r2SCAN meta-GGA run on SbO2(OH) (Fdd2) finished: G = 64 GPa, modulus of elasticity = 158 GPa
r2SCAN meta-GGA run on HfP2S6 (Fdd2) finished: G = 6 GPa, modulus of elasticity = 15 GPa
r2SCAN meta-GGA run on ZnBeSi2N4 (I-4) finished: G = 151 GPa, modulus of elasticity = 370 GPa
r2SCAN meta-GGA run on Cu2Mn3O8 (C2/m) finished: G = 76 GPa, modulus of elasticity = 196 GPa
r2SCAN meta-GGA run on NaCl-type zirconium monoboride finished: G = 84.9 GPa, modulus of elasticity = 217 GPa
r2SCAN meta-GGA run on Zr9S2 (I41/amd) finished: G = 54 GPa, modulus of elasticity = 140 GPa
r2SCAN meta-GGA run on Y5Sb4 (I4/m) finished: G = 32 GPa, modulus of elasticity = 80 GPa
r2SCAN meta-GGA run on Sc4AsS3 (I4/mmm) finished: G = 61.4 GPa, modulus of elasticity = 153 GPa
r2SCAN+rVV10 run on In2Te2Se (Cc) finished: G = 13 GPa, modulus of elasticity = 32 GPa
r2SCAN meta-GGA run on Rb3AlO3 (C2/m) finished: G = 14 GPa, modulus of elasticity = 37 GPa
r2SCAN meta-GGA run on barium trimolybdate (BaMo3O10) (P21/c) finished: G = 31 GPa, modulus of elasticity = 77 GPa
r2SCAN+rVV10 run on chalcopyrite CuInSe2 (I-42d) finished: G = 23 GPa, modulus of elasticity = 61 GPa; vs measured: shear modulus = 21.81 GPa (polycrystal, 295 K, from pulse-echo speeds of sound), Young's modulus = 68.8 GPa (chalcopyrite, ultrasound)
r2SCAN meta-GGA run on Y2FeCo2 (Immm) finished: G = 27 GPa, modulus of elasticity = 74 GPa
r2SCAN meta-GGA run on Co5Pt7 (Cm) finished: G = 86 GPa, modulus of elasticity = 229 GPa
r2SCAN meta-GGA run on CaZrSi2O7 (C2) finished: G = 66 GPa, modulus of elasticity = 172 GPa
DFT (PBEsol) run on Sr2NiRh2 (Cmce) finished: G = 29 GPa, modulus of elasticity = 77 GPa